DFT results

PET-MAD-S 1.6 (machine-learned potential) predicts that LaWAs3 [R-3c] has a V/N of 22.8 Å^3/atom.

HSE06 predicts that RbNa5S6 [Amm2] (+3% biaxial strain in the (010) plane) has a calculated band gap of 1.91 eV.

PBEsol gives RbCdCl3 [P6_3mc] a calculated minimum direct band gap of 3.453 eV.

LDA predicts that Ge3Si [C2/m] (+1% [001] uniaxial strain) has a longest center-to-vertex distance in the Si coordination polyhedron of 2.409 Å and a mean transverse strain ε_trans of -0.199 %.

Experimentally, CuAl (C2/m) has a volume of 14.03 Å³/atom (diffraction). PET-MAD-S 1.6 (machine-learned potential) predicts that CuAl [P4/mmm] (remark: doubtful: it relaxed to a cell whose proportions differ from the given one's by over 8%) has a V/N of 12.9 Å^3/atom.

LDA gives LiAlPBr [R3m] a cell parameter a of 4.107 Å, a c-axis length of 18.55 Å, a volumetric mass density of 2.663 g/cm³ and a mean NN distance of 2.330 Å.

GW (G₀W₀@PBE) gives Mg3ZnO4 [Pm-3m] a calculated band gap of 4.46 eV.

PBE gives KScZn2F8 [Cm] an enthalpy of formation of -2.84 eV/atom.

GW (G₀W₀@PBE) gives SiSn [P6_3mc] a calculated band gap of 0.57 eV.

r2SCAN gives AuAgHg6 [R-3m] (remark: doubtful) an electronic DOS in a window of about ±0.2 eV centered on the Fermi energy of 0.301 states/eV per atom.

PBEsol predicts that Sc2InGaO6 [R3] (remark: doubtful) has a harmonic mean of the directional hole effective masses of 1.445 mₑ.

In the lab, MgO (Fm-3m) shows a band gap of 7.8 eV (direct). GW (G₀W₀@PBE) predicts that MgO [Pm-3n] has a calculated minimum direct band gap of 5.104 eV.